Computed values

Crystal	Space group	Functional	Remark	Result	lab value
Li3 Ni2 Si2	R-3m	r2SCAN meta-GGA	-	cell volume per atom 11.8 A^3/atom	-
Fe1 O4 V1 Zn1	Imma	r2SCAN+U	-	ρ 5.25 g/cm^3; energy above the convex hull of competing phases -2 meV atom⁻¹	-
CaH2B2O5	Pmn21	r2SCAN+rVV10	-	heat of formation -2.32 eV per atom	-
Ba1 Co1 O5 Sm2	Immm	HSE06 hybrid DFT	4f levels left out	calculated minimum direct band gap 3.08 eV	-
Hf1 O4 Rb1 Sc1	P2₁/m	HSE06 hybrid DFT	-	net magnetization 0.00 μB per atom	-
O2 Pr2 Se1	Amm2	DFT (PBE)	-	heat of formation -2.90 eV per atom	-
Cs2AgAsCl6	P4mm	r2SCAN+rVV10	-	energy above the convex hull of competing phases 15 meV atom⁻¹	-
Br5 Pt1 Rb2	I4/mmm	r2SCAN+rVV10	-	heat of formation -1.21 eV per atom	-
TiNi	P-3	r2SCAN meta-GGA	-	heat of formation -0.37 eV per atom	TiNi (phase not stated): formation enthalpy -67 kJ/mol (298 K)
RbMnCrS2	Cmme	r2SCAN meta-GGA	-	net magnetization 0.00 μB per atom	-
Cr1 Rb3 S4	Ccc2	r2SCAN meta-GGA	-	calculated minimum direct band gap 0.28 eV	-
Al1 Mo1 O4	Cmmm	r2SCAN+U	-	shear modulus 129.7 GPa	-
K3 P1	P-3c1	GW (G₀W₀@r2SCAN)	-	calculated bandgap 1.02 eV	-
Mo1 S1 Se1	P3m1	optB86b-vdW	-	net magnetization 0.00 μB per atom	-
Cl5 Rb1 Tl4	Cmcm	r2SCAN+rVV10	-	ρ 6.02 g/cm^3; energy above the convex hull of competing phases 21 meV atom⁻¹; E_coh 3.09 eV per atom	-
CrB-type ZrPt	-	r2SCAN meta-GGA	-	heat of formation -1.21 eV per atom	formation enthalpy -190 kJ/mol
As1 O6 Sb1 Tl2	P-31c	r2SCAN meta-GGA	-	net magnetization 0.00 μB per atom	-
Ba2 Ge1 Mn4 P3	P4/mmm	r2SCAN meta-GGA	-	heat of formation -0.89 eV per atom	-
Br1 Co2 H3 O3	R-3m	r2SCAN meta-GGA	the magnetic order is undecided	net magnetization 0.33 μB per atom	-
Bi2 Ni3 Se2	R-3m	r2SCAN+rVV10	-	cell volume per atom 18.6 A^3/atom	Bi2 Ni3 Se2 (C2/m): volume 19.37 Å³/atom (diffraction)
Fe1 H2 Ni1 O4	Fdd2	r2SCAN+U	-	ρ 4.75 g/cm^3; energy above the convex hull of competing phases 41 meV atom⁻¹	-
Ba1 O4 W1	Cmcm	r2SCAN meta-GGA	-	shear modulus 14 GPa; modulus of elasticity 37 GPa	-
Cr1 Ge2 Li1 O6	C2/c	r2SCAN+U	the magnetic order is undecided	net magnetization 0.30 μB per atom	-
Li2MnPt2	I4/mmm	r2SCAN meta-GGA	-	maximum magnetic moment on an individual atom 4.07 μ_B; Js 0.00 T; abs((N_↑ − N_↓)/(N_↑ + N_↓)) at EF 0.0 %; energy of the lowest non-ferromagnetic order relative to the ferromagnetic state -62 meV per magnetic atom	-